At the HSE06@PBE level, the thallium aluminum zirconium oxide TlAlZr2O6 in Amm2 (using the TlGaZr2O6 cell parameters) shows a computed minimum direct band gap of 3.840 eV. According to WC, the manganese iron nickel boride Mn4FeNiB4 in C2/m has a net magnetic moment μ of 0.65 μ_B/atom. At the PBE level, the magnesium cadmium titanium oxide MgCdTi2O6 in R3 shows a computed minimum direct band gap of 3.289 eV. According to PBEsol, KCsClI in P4/mmm (external pressure of 1 GPa) has a volume of 42.3 Å^3/atom. According to SevenNet-l3i5 (machine-learned potential), InBSeF4 in F-43m has a volume of 15.1 Å^3/atom. At the r2SCAN level, the lithium nickel manganese oxide Li5Ni2Mn5O12 in C2 shows a net magnetic moment μ of 1.00 μ_B/atom. Measurements on AlAs (F-43m) find a smallest direct gap of 3.02 eV (at room temperature). At the HSE06 level, the aluminum arsenide AlAs shows a computed minimum direct band gap of 2.838 eV. Experiment gives unstrained Ti (P63/mmc) a volume of 17.64 Å³/atom (diffraction). At the PBEsol level, Ti in Fm-3m ((110) plane strained biaxially by +3%) shows a volume of 17.1 Å^3/atom. At the r2SCAN level, Cd2SSe in I212121 shows a volume of 27.1 Å^3/atom. According to PBEsol, the tantalum tungsten nitride Ta3WN4 in Imm2 ((010) plane strained biaxially by -1%) has a volume of 10.3 Å^3/atom. At the optB88-vdW level, an atomically thin sheet of Ti2GeO2 shows an ionisation energy of 5.43 eV. According to HSE06@PBE, a sheet of Ge2Bi3SbTe8 (-1.5% biaxial strain in its plane) has an EA of 3.65 eV. At the CHGNet 0.3.0+D3(BJ) (machine-learned potential) level, Al4P2AsSb in Pmm2 (external pressure of 2 GPa) shows a softest optical mode frequency at q = 0 (negative if unstable) of 17.29 cm-1. According to PBEsol, TiYAl2O6 in P4/mmm has a formation energy of -2.77 eV per atom. At the PBE0@PBE level, AlBN2 in P3m1 (+2.4% uniaxial strain along [0001]) shows a computed minimum direct band gap of 6.837 eV. At the RPBE level, the manganese sulfide MnS2 in Pa-3 shows a net magnetic moment μ of 0.34 μ_B/atom. According to rev-vdW-DF2, the chromium platinum telluride CrPtTe4 in P2/m has a unit-cell edge length a of 5.585 Å, a cell length b of 3.992 Å, a lattice constant c of 6.859 Å, a density ρ of 8.226 g cm⁻³, a mean distance to the closest neighbouring atom of 2.700 Å and a β (conventional cell) of 90.20 °. Experimentally, LaFeO3 (orthorhombic perovskite, Pnma) has a saturation moment per atom of 0.0088 μB (single crystal, in a saturating field, weak ferromagnetic moment of canted antiferromagnet, bulk). According to LDA, the lanthanum iron oxide LaFeO3 in Pm-3m has a net magnetic moment μ of 0.60 μ_B/atom. According to MS2, Na3LiBr4 in P-43m has a formation energy of -1.66 eV per atom. In experiments on MnZn (Pm-3m), the volume is 14.47 Å³/atom (diffraction). According to PBE, MnZn intermetallic in Pm-3m has a volume of 13.5 Å^3/atom. At the PET-OMAD-S (machine-learned potential) level, the cadmium zinc telluride CdZnTe2 in P3m1 ((0001) plane strained biaxially by +1.5%) (remark: without LO-TO splitting) shows a highest optical phonon frequency at Γ of 172 cm-1. Measurements on Co0.5Mn0.5B (alloy, Pnma) find a saturation moment per atom of 0.4245 μB (VSM). According to PBEsol, MnCoB2 in P21/m (remark: not the ground state; doubtful) has a net magnetic moment μ of 0.00 μ_B/atom. According to Tersoff (force field), GeSi2 in C2/m (+3% (001) biaxial strain, out-of-plane dimension fixed) has a strain energy per atom of 23.64 meV per atom and an average of the two in-plane principal stresses (tension taken as positive) of 5.676 GPa. At the PBEsol level, GaAlNP in P3m1 (-1% uniaxial strain along [11-20]) shows a softest optical mode frequency at q = 0 (negative if unstable) of 109.0 cm-1.